Comparing methods with experiment: transverse speed of sound

B2 CsBr
- experiment: 1.408 km/s (CsCl type, single crystal, 298 K, Hill average of single-crystal constants, ultrasonic pulse)
- experiment: 1.413 km/s (CsCl type, single crystal, 286 K, Hill average of single-crystal constants, ultrasonic pulse)
- experiment: 1.393 km/s (CsCl structure, polycrystal, derived from elastic constants and density, VRH average)
- calculated, vdW-DF-cx: 1.52 km/s
- calculated, BLYP: 1.08 km/s
- calculated, LDA: 1.57 km/s
- calculated, PET-OMAD-S (machine-learned potential): 1.398 km/s
- calculated, PBEsol: 1.434 km/s
- calculated, revTPSS: 1.39 km/s
- calculated, r2SCAN: 1.471 km/s
- calculated, PBE: 1.256 km/s

chlorargyrite (AgCl)
- experiment: 1.206 km/s (rock salt, 300 K, Hill average of single-crystal constants, ultrasonic pulse)
- calculated, PBE: 1.13 km/s
- calculated, LDA: 1.194 km/s
- calculated, vdW-DF-cx: 1.13 km/s
- calculated, PET-OMat-S (machine-learned potential): 1.202 km/s
- calculated, revTPSS: 1 km/s
- calculated, PBEsol: 1.149 km/s
- calculated, r2SCAN: 1.22 km/s
- calculated, SCAN: 1.23 km/s

sillimanite (Al2SiO5) (Pnma)
- experiment: 5.417 km/s (sillimanite, single crystal, Voigt average of single-crystal stiffnesses, Brillouin scattering)
- experiment: 5.09 km/s (sillimanite)
- experiment: 5.353 km/s (sillimanite, single crystal, 298 K, Hill average from single-crystal elastic constants, Brillouin scattering)
- calculated, r2SCAN, from the elastic constants: 5.39 km/s
- calculated, r2SCAN: 5.39 km/s

half-Heusler ZrIrSb
- experiment: 2.486 km/s (polycrystal, 97% dense, 295 K, ultrasonic measurement)
- calculated, r2SCAN: 2.69 km/s
- calculated, PET-OMAD-S (machine-learned potential): 2.345 km/s
- calculated, PET-OMat-S+D3(BJ) (machine-learned potential): 2.535 km/s
- calculated, HSE06: 2.776 km/s
- calculated, PBEsol: 2.624 km/s
- calculated, LDA: 2.638 km/s

chalcopyrite CuInSe2 (I-42d)
- experiment: 1.982 km/s (polycrystal, 295 K, ultrasonic pulse-echo)
- experiment: 2.1 km/s (diamond-like, literature experiment)
- calculated, PBEsol: 1.972 km/s
- calculated, r2SCAN: 2.018 km/s
- calculated, vdW-DF2: 1.89 km/s
- calculated, revTPSS: 1.89 km/s
- calculated, LDA: 2.03 km/s
- calculated, PET-OMat-S (machine-learned potential): 1.926 km/s
- calculated, r2SCAN+D3: 2.01 km/s
- calculated, PBE: 1.98 km/s

Nb4AlC3 (P63/mmc)
- experiment: 4270 m/s, or 4.27 km/s (413 MAX phase)
- calculated, r2SCAN: 4.7 km/s

yttrium iron garnet (Y3Fe5O12)
- experiment: 3.886 km/s (garnet, 293 K, Hill average of single-crystal elastic constants, ultrasonic pulse)
- experiment: 3.87 km/s (garnet, single crystal)
- calculated, BLYP: 3.6 km/s
- calculated, PBE: 3.58 km/s
- calculated, r2SCAN+D3: 3.81 km/s
- calculated, r2SCAN+rVV10: 3.8 km/s
- calculated, r2SCAN: 3.8 km/s
- calculated, LDA: 3.6 km/s
- calculated, r2SCAN+U: 3.85 km/s
- calculated, PBEsol: 3.58 km/s

hcp Tm (P63/mmc)
- experiment: 1.77 km/s
- experiment: 1.809 km/s (293 K)
- calculated, r2SCAN: 1.9 km/s
- calculated, revPBE: 1.81 km/s
- calculated, PBE: 1.82 km/s
- calculated, optB86b-vdW: 1.83 km/s
- calculated, LDA: 1.77 km/s
- calculated, PBEsol: 1.84 km/s
- calculated, revTPSS: 1.86 km/s
- calculated, vdW-DF-cx: 1.83 km/s

NaCdSb (Pnma)
- experiment: 1.564 km/s (ceramic, measured speed of sound)
- experiment: 1.56 km/s (at room temperature, by ultrasonic echoes)
- calculated, r2SCAN+rVV10: 1.79 km/s

Fe3S (I-4)
- experiment: 2.558 km/s (tetragonal, magnetic, powder, 300 K, NRIXS with equation of state)
- calculated, r2SCAN: 2.3 km/s

Ti2AlN MAX phase
- experiment: 5328 m/s, or 5.328 km/s (211 MAX phase)
- experiment: 5.1 km/s (polycrystal, ultrasonic pulse echo)
- calculated, PBE+D3: 5.39 km/s
- calculated, PBEsol: 5.32 km/s
- calculated, LDA: 5.34 km/s
- calculated, revTPSS: 5.38 km/s
- calculated, vdW-DF-cx: 5.31 km/s
- calculated, PBE: 5.25 km/s
- calculated, r2SCAN: 5.47 km/s
- calculated, r2SCAN+D4: 5.5 km/s

CdTiO3 (Pnma)
- experiment: 3.99 km/s (perovskite, isotropic aggregate)
- calculated, HSE06: 3.991 km/s
- calculated, r2SCAN: 3.95 km/s
- calculated, PBEsol: 3.788 km/s
- calculated, MACE-MPA-0+D3(BJ) (machine-learned potential): 3.743 km/s

Mg10Si3O14(OH)4 (Pnnm)
- experiment: 5.4 km/s (superhydrous B, Hill average of single-crystal elastic constants)
- calculated, r2SCAN: 5.48 km/s

orthorhombic CaTiO3
- experiment: 5.07 km/s (orthorhombic, polycrystal)
- calculated, rigid-ion Morse (force field): 5.036 km/s
- calculated, HSE06: 5.338 km/s
- calculated, r2SCAN: 5.278 km/s
- calculated, MACE-MPA-0+D3(BJ) (machine-learned potential): 5.071 km/s
- calculated, PBEsol: 5.14 km/s

body-centered cubic Ba
- experiment: 1160 m/s, or 1.16 km/s (295 K)
- experiment: 1.28 km/s
- calculated, PBE: 1.266 km/s
- calculated, r2SCAN: 1.314 km/s
- calculated, BLYP: 1.17 km/s
- calculated, AM05: 1.25 km/s
- calculated, revPBE+D3: 1.27 km/s
- calculated, BEEF-vdW: 1.25 km/s
- calculated, PBEsol: 1.272 km/s
- calculated, LDA: 1.24 km/s

hexagonal close-packed Ru
- experiment: 3740 m/s, or 3.74 km/s (hcp)
- calculated, optB86b-vdW: 4.07 km/s
- calculated, r2SCAN+rVV10: 4.14 km/s
- calculated, LDA: 4.143 km/s
- calculated, r2SCAN: 4.1 km/s
- calculated, PBEsol: 4.148 km/s
- calculated, revPBE+D3: 4.18 km/s
- calculated, PBE+D3: 4.12 km/s
- calculated, PBE: 4.023 km/s